First-principles data

WAu [Cmme, No. 67] | mBEEF | volume per atom: 16.1 Å3/atom
NbVCo₂Sb₂ [P4̄m2, No. 115] | optB86b-vdW | volume per atom: 17.1 Å3/atom
Ca₂SrCl₆ [P6̄2m, No. 189] | hybrid DFT (HSE06) | volume per atom: 24.1 Å3/atom
CaTi2O4-type magnesium aluminate, under uniaxial strain of +1% in the [001] direction | DFT (PBEsol) | volume per atom: 8.6 Å3/atom; vs experiment: unstrained MgAl2O4 (Fd-3m): volume 9.87 Å³/atom (diffraction)